Calculated properties

crystal & space group & system & theory & result & measured \\
\hline
zinc-blende magnesium telluride & - & - & PBEsol & a-axis lattice constant 6.441 angstrom; mass density 3.777 g/cc; avg. NN distance rNN 2.789 angstrom; minimum distance from Mg to any other atom 2.789 angstrom & a = 6.42 Å (zincblende); MgTe (phase not stated): density 3.86 g/cm³ \\
titanium ditelluride (TiTe2) & - & free-standing 2D crystal & PBE & a-axis lattice constant 3.750 angstrom; avg. NN distance rNN 2.781 angstrom; vertical height h between the lowest and highest atoms 3.491 angstrom; shortest Te–X distance (X in the first shell) 2.781 angstrom; maximum distance from Te to its first-shell neighbors 2.781 angstrom & - \\
WSiC2 & P3m1 & -2.4% isotropic strain within the (0001) plane & PBEsol & a-axis lattice constant 3.014 angstrom; c 5.654 angstrom; mass density 8.810 g/cc; avg. NN distance rNN 1.909 angstrom; shortest Si–X distance (X in the first shell) 1.843 angstrom; maximum distance from Si to its first-shell neighbors 1.930 angstrom & - \\
Ta4NBr & P4mm & - & PBE & a-axis lattice constant 3.188 angstrom; c 10.09 angstrom; mass density 13.25 g/cc; avg. NN distance rNN 2.498 angstrom & - \\
C15 CaPd2 & Fd-3m & at 6 GPa & PBE & a-axis lattice constant 7.598 angstrom; mass density 7.661 g/cc; avg. NN distance rNN 2.841 angstrom; shortest Ca–X distance (X in the first shell) 3.150 angstrom; maximum distance from Ca to its first-shell neighbors 3.290 angstrom; ΔV/V0 -5.440 % & CaPd2 (C15 Cu2Mg type, Fd-3m) at ambient pressure: a = 7.665 Å \\
zinc sulfide (ZnS) & P63mc & +2% isotropic strain within the (0001) plane & PBEsol & a-axis lattice constant 3.864 angstrom; c 48.89 angstrom; mass density 4.094 g/cc; avg. NN distance rNN 2.327 angstrom; shortest S–X distance (X in the first shell) 2.325 angstrom; maximum distance from S to its first-shell neighbors 2.349 angstrom & unstrained ZnS (16-layer polytype, P63mc): a = 3.82, c = 50.08 Å (diffraction); unstrained ZnS (phase not stated): density 4.079 g/cm³ (300 K) \\
TaNbAsP & Imm2 & - & r2SCAN & a-axis lattice constant 3.376 angstrom; lattice parameter b 3.403 angstrom; c 11.61 angstrom; mass density 9.459 g/cc; avg. NN distance rNN 2.555 angstrom; shortest Ta–X distance (X in the first shell) 2.526 angstrom & - \\
Ta2NbC3 & Immm & - & PBEsol & a-axis lattice constant 3.143 angstrom; lattice parameter b 4.445 angstrom; c 9.431 angstrom; mass density 12.37 g/cc; avg. NN distance rNN 2.217 angstrom; shortest Ta–X distance (X in the first shell) 2.214 angstrom & - \\
SnSiGe2 & I-42d & -2% isotropic strain within the (001) plane & PBEsol & a-axis lattice constant 5.714 angstrom; c 11.77 angstrom; mass density 5.047 g/cc; avg. NN distance rNN 2.450 angstrom; shortest Si–X distance (X in the first shell) 2.396 angstrom; maximum distance from Si to its first-shell neighbors 2.396 angstrom & - \\
CrCl3 & P3212 & - & rVV10 & a-axis lattice constant 6.005 angstrom; avg. NN distance rNN 2.366 angstrom & a = 6, c = 17.3 Å (hexagonal CrCl3 type) \\
Pd3Ni3GeSi2 & Pm & under uniaxial strain of -1.5% in the [100] direction & PBEsol & a-axis lattice constant 6.116 angstrom; lattice parameter b 3.426 angstrom; c 6.204 angstrom; mass density 9.068 g/cc; avg. NN distance rNN 2.339 angstrom; shortest Ni–X distance (X in the first shell) 2.275 angstrom & - \\
Bi2TeI & R-3m & -1.2% biaxial strain in the (0001) plane & PBE+D3(BJ) & a-axis lattice constant 4.342 angstrom; c 53.33 angstrom; mass density 7.694 g/cc; avg. NN distance rNN 3.098 angstrom; shortest Bi–X distance (X in the first shell) 3.033 angstrom; maximum distance from Bi to its first-shell neighbors 3.271 angstrom & unstrained Bi2TeI (R-3m): a = 4.38 Å (XRD) \\